Computed values

With MACE-MPA-0+D3(BJ) (machine-learned potential), we obtain for CsScS2 in P63/mmc (-3% uniaxial strain along [1-100]) a lowest q = 0 optical phonon frequency ν_opt (minus sign if imaginary) of 52.14 cm⁻¹.

Calculations on Ta2Ti2C3 in R3m with DFT (PBEsol) yield a lowest q = 0 optical phonon frequency ν_opt (minus sign if imaginary) of 86.74 cm⁻¹.

With DFT (PBEsol), we obtain for intermetallic MoCo2 in Cmcm (under 15 GPa) a lowest q = 0 optical phonon frequency ν_opt (minus sign if imaginary) of 137.9 cm⁻¹.

Calculations on AsCdISr in R-3m ((0001) in-plane biaxial strain of +2%, no out-of-plane cell relaxation) with rVV10 yield a lowest q = 0 optical phonon frequency ν_opt (minus sign if imaginary) of 24.84 cm⁻¹.

Calculations on intermetallic Y2NiCu in Amm2 with MACE-MPA-0 (machine-learned potential) yield a lowest q = 0 optical phonon frequency ν_opt (minus sign if imaginary) of 116.2 cm⁻¹.

Calculations on ZrTiAs (zirconium titanium arsenide) in I4/mmm (under 10 GPa) with MACE-MPA-0 (machine-learned potential) yield a lowest q = 0 optical phonon frequency ν_opt (minus sign if imaginary) of 125.3 cm⁻¹.

With r2SCAN meta-GGA, we obtain for cubic barium disilicide (+1.5% strain applied along the [001] axis) a lowest q = 0 optical phonon frequency ν_opt (minus sign if imaginary) of 57.41 cm⁻¹.

Calculations on intermetallic Sc3Au2Zn3 in P-62m with PET-OMAD-S (machine-learned potential) yield a lowest q = 0 optical phonon frequency ν_opt (minus sign if imaginary) of 60.82 cm⁻¹.

With PET-OMat-S (machine-learned potential), we obtain for MgS2TeZn2 in P3m1 a lowest q = 0 optical phonon frequency ν_opt (minus sign if imaginary) of 42.63 cm⁻¹, a Tr(κ_L)/3 at 300 K of 6.756 W/m·K, a lattice thermal conductivity perpendicular to the c axis at 300 K of 7.577 W/m·K, a c-axis lattice thermal conductivity at 300 K of 5.114 W/m·K and a directionally averaged lattice thermal conductivity at 300 K without isotope scattering of 6.949 W/m·K.

Calculations on high-temperature barium metasilicate with DFT (PBEsol) yield a lowest q = 0 optical phonon frequency ν_opt (minus sign if imaginary) of 42.41 cm⁻¹, an average electronic part of the relative permittivity of 3.062 and a n_avg (long-wavelength limit, mean over directions) of 1.750. As measured, it has a refractive index of 1.67.

Calculations on BaSrO4 (barium strontium oxide) in Cmmm with BEEF-vdW yield a lowest q = 0 optical phonon frequency ν_opt (minus sign if imaginary) of -129.8 cm⁻¹.

Calculations on hexagonal gadolinium oxide in P-3m1 (strained +3.38% in shear between [1-100] and [0001]) with MACE-MPA-0 (machine-learned potential) yield a lowest q = 0 optical phonon frequency ν_opt (minus sign if imaginary) of 91.80 cm⁻¹.

Calculations on Fe2O5 (iron oxide) in C2/m (in the Ru2O5 lattice) with r2SCAN meta-GGA yield a lowest q = 0 optical phonon frequency ν_opt (minus sign if imaginary) of -104.1 cm⁻¹.

With DFT (PBEsol), we obtain for AsIn4P2Sb in P3m1 a lowest q = 0 optical phonon frequency ν_opt (minus sign if imaginary) of 29.36 cm⁻¹.

Calculations on YAl3N4 (yttrium aluminum nitride) in R3m with r2SCAN meta-GGA yield a lowest q = 0 optical phonon frequency ν_opt (minus sign if imaginary) of 48.04 cm⁻¹, an average electronic part of the relative permittivity of 5.271, a n_avg (long-wavelength limit, mean over directions) of 2.296 and a n_e − n_o of -0.132.

Calculations on W6AlSi (tungsten aluminum silicide) in Pm-3 with DFT (PBEsol) yield a lowest q = 0 optical phonon frequency ν_opt (minus sign if imaginary) of 116.8 cm⁻¹, an electron-phonon coupling constant λ of 0.530 and a conduction-electron mean free path at 300 K of 5.751 nm.

With r2SCAN meta-GGA, we obtain for Al2NP in R3m (at 5 GPa) a lowest q = 0 optical phonon frequency ν_opt (minus sign if imaginary) of 159.9 cm⁻¹.

Calculations on GaAlSb2 (gallium aluminum antimonide) in R3m with DFT (PBEsol) yield a lowest q = 0 optical phonon frequency ν_opt (minus sign if imaginary) of 45.32 cm⁻¹, a Tr(κ_L)/3 at 300 K of 32.80 W/m·K, a lattice thermal conductivity perpendicular to the c axis at 300 K of 32.27 W/m·K, a c-axis lattice thermal conductivity at 300 K of 33.86 W/m·K and a directionally averaged lattice thermal conductivity at 300 K without isotope scattering of 33.46 W/m·K.

Calculations on As2In4NP in Cm with r2SCAN meta-GGA yield a lowest q = 0 optical phonon frequency ν_opt (minus sign if imaginary) of 37.09 cm⁻¹.

Calculations on Ba2Sc2O5 (barium scandium oxide) in P4/mmm (under 3 GPa) with HSE06 hybrid DFT yield a lowest q = 0 optical phonon frequency ν_opt (minus sign if imaginary) of 80.70 cm⁻¹.

Calculations on intermetallic TiPd2Cd in P4/mmm with DFT (PBEsol) yield a lowest q = 0 optical phonon frequency ν_opt (minus sign if imaginary) of 98.25 cm⁻¹.

With DFT (PBEsol), we obtain for intermetallic TaVTi4Ga2 in I4/mmm (+1% equibiaxial strain in (001)) a lowest q = 0 optical phonon frequency ν_opt (minus sign if imaginary) of 69.94 cm⁻¹.

Calculations on Cu3Au-type MnNi3 ((001) in-plane biaxial strain of +1.6%, no out-of-plane cell relaxation) with DFT (PBEsol) yield a lowest q = 0 optical phonon frequency ν_opt (minus sign if imaginary) of 206.8 cm⁻¹.

With r2SCAN meta-GGA, we obtain for trirutile-type magnesium tantalate (+3% equibiaxial strain in (001)) a lowest q = 0 optical phonon frequency ν_opt (minus sign if imaginary) of -33.22 cm⁻¹, an average electronic part of the relative permittivity of 4.643, a n_avg (long-wavelength limit, mean over directions) of 2.155 and a n_e − n_o of 0.082. As measured, unstrained MgTa2O6 (P42/mnm) has a refractive index of 2.18 (along c, direct focusing in a polarizing microscope).